compound	space group	theory	remark	result	experiment
PdKRbTeO5	#2	DFT-HSE06	-	theoretical smallest direct gap 3.63 eV	-
Pt3Th3Sb4	#220	DFT-HSE06	-	theoretical smallest direct gap 1.43 eV; theoretical electronic band gap Eg with SOC included 1.27 eV	-
LaTiNbO6	Pna21	r²SCANh	-	theoretical smallest direct gap 4.24 eV; theoretical electronic band gap Eg with SOC included 4.23 eV; density ρ 5.54 g cm⁻³; ΔE vs. competing phases -2 meV atom⁻¹	-
In2BaSiS6	#144	HSE06+D3	-	theoretical smallest direct gap 3.35 eV; theoretical electronic band gap Eg with SOC included 3.35 eV; density ρ 4.05 g cm⁻³; ΔE vs. competing phases 23 meV atom⁻¹	-
Tm3Al5O12	Pm	DFT-HSE06	4f levels left out	theoretical smallest direct gap 6.83 eV	-
Zn2LiBS4	#82	DFT-HSE06	-	theoretical smallest direct gap 3.94 eV; density ρ 3.34 g cm⁻³; ΔE vs. competing phases 50 meV atom⁻¹	-
Mn2O3	#15	DFT-HSE06	-	theoretical smallest direct gap 2.81 eV; density ρ 5.09 g cm⁻³; ΔE vs. competing phases 34 meV atom⁻¹	Mn2O3 (bixbyite, Ia-3): density = 5.027 g/cm³ (X-ray density from cell volume, diffraction); Mn2O3 (ζ, perovskite, P-1): band gap = 0.45 eV (direct)
delafossite CuInO2	R-3m	DFT-HSE06	-	theoretical smallest direct gap 2.64 eV	-
Cu2SiSe3	#9	DFT-HSE06	-	theoretical smallest direct gap 1.40 eV; theoretical electronic band gap Eg with SOC included 1.36 eV	-
Li2CdSiS4	C2	DFT-HSE06	-	theoretical smallest direct gap 3.42 eV; theoretical electronic band gap Eg with SOC included 3.13 eV	Li2CdSiS4 (Pmn21): band gap = 3.76 eV; Li2CdSiS4 (orthorhombic, Pmn21): band gap = 3.76 eV
CdLi2Se2	#137	DFT-HSE06	-	theoretical smallest direct gap 2.48 eV; theoretical electronic band gap Eg with SOC included 2.34 eV	-
Ba3Ge8Si4O27	#5	DFT-HSE06	-	theoretical smallest direct gap 5.54 eV; theoretical electronic band gap Eg with SOC included 5.54 eV; density ρ 4.73 g cm⁻³; ΔE vs. competing phases 9 meV atom⁻¹	-
Cu2Li2SiTe3Se	#31	DFT-HSE06	-	theoretical smallest direct gap 1.82 eV	-
ZnRb2Cl4	#62	DFT-HSE06	-	theoretical smallest direct gap 5.98 eV; theoretical electronic band gap Eg with SOC included 5.97 eV	-
MgIn10Se10S6	Pnnm	DFT-HSE06	-	theoretical smallest direct gap 0.92 eV	-
CoAl3O6	Pc	DFT-HSE06	-	theoretical smallest direct gap 4.23 eV	-
KSbO3	R-3	DFT-HSE06	-	theoretical smallest direct gap 4.56 eV; theoretical electronic band gap Eg with SOC included 4.38 eV	-
Cs2SiF6	#225	DFT-HSE06	-	theoretical smallest direct gap 9.56 eV	-
epsilon-ZnO2H2	-	DFT-HSE06	-	theoretical smallest direct gap 4.99 eV	-
Ge3As2Te6	P63mc	DFT-HSE06	-	theoretical smallest direct gap 0.56 eV	-
HgLi2S2	#12	DFT-HSE06	-	theoretical smallest direct gap 3.26 eV; theoretical electronic band gap Eg with SOC included 3.03 eV	-
ordered Cs0.5Na0.5Sn0.25Si2.75As2P	#6	DFT-HSE06	-	theoretical smallest direct gap 2.07 eV	-
CuLiNaPO4	#171	DFT-HSE06	-	theoretical smallest direct gap 4.55 eV; density ρ 2.97 g cm⁻³; ΔE vs. competing phases 120 meV atom⁻¹	-
Li4Cd2SnGeO8	Pm	HSEsol	-	theoretical smallest direct gap 3.72 eV; density ρ 4.99 g cm⁻³; ΔE vs. competing phases 47 meV atom⁻¹	-
ZnGeN2	#21	DFT-HSE06	-	theoretical smallest direct gap 2.87 eV; theoretical electronic band gap Eg with SOC included 2.87 eV; density ρ 6.09 g cm⁻³; ΔE vs. competing phases 25 meV atom⁻¹	ZnGeN2 (Pna21): band gap = 3.2 eV; ZnGeN2 (orthorhombic, Pna21): band gap = 3.3 eV (direct)
YLaSiO4Te	#57	DFT-HSE06	-	theoretical smallest direct gap 3.15 eV	-
LuHf2Pt3Sn2Bi	I-4m2	DFT-r2SCAN	-	theoretical smallest direct gap 0.54 eV	-
BeSe	#186	DFT-HSE06	-	theoretical smallest direct gap 5.10 eV	BeSe (zincblende, F-43m): smallest direct gap = 5.5 eV (direct gap at zone centre)
Sr3LuB3O9	#1	DFT-HSE06	-	theoretical smallest direct gap 5.88 eV; density ρ 4.74 g cm⁻³; ΔE vs. competing phases 13 meV atom⁻¹	-
CaBa2H6	#62	DFT-HSE06	-	theoretical smallest direct gap 3.67 eV; theoretical electronic band gap Eg with SOC included 3.55 eV	-
W3In2O12	#198	DFT-HSE06	-	theoretical smallest direct gap 6.17 eV	-
V3Ca3Sr2O13	#1	DFT-HSE06	-	theoretical smallest direct gap 3.90 eV; theoretical electronic band gap Eg with SOC included 3.90 eV	-